Simulation summary

Compound  Symmetry  Case  Functional  Remark  Result  experimental value
CN₂Zr₃  P3̄m1  (101̄0) facet, 11.3 Å thick  PET-OMAD-S (machine-learned potential)  -  surface energy 3.03 J/m²  -
Cd₂Cl₆Zn  C2/m  -  PBE+D3(BJ)  -  electron effective mass 0.38 electron masses  -
CoFe₇  Im3̄m  nickel-on-cobalt substitution (NiCo), 1 out of 4  PET-OMat-S (machine-learned potential)  -  substitution energy 0.22 eV  -
AlInN2  P4/mmm  -  rVV10  doubtful: it includes the strain energy of another functional's geometry  energy of mixing from AlN and InN in the Fm-3m structure 294.7 meV/atom  -
TaNb3V2C6  C2/m  -  PBEsol  -  lowest optical phonon at the zone centre (negative if imaginary) 85.31 cm⁻¹  -
petedunnite (CaO₆Si₂Zn)  -  -  rVV10+U  -  calculated band gap 4.43 eV  -
CN₃Nb₂Ta₂  P3m1  -  PBEsol  -  calculated band gap 0.00 eV  -
GaInS₃  R32  neutral antisite indium on the gallium sublattice (InGa), 30-atom host supercell  r²SCAN0  doubtful: the k-points may have missed a band edge, or a crossing of bands  calculated widest gap near the Fermi level 2.782 eV; calculated gap between filled and empty levels 2.782 eV  undoped GaInS3 (P61): band gap 2.73 eV (imaging spectroscopic ellipsometry)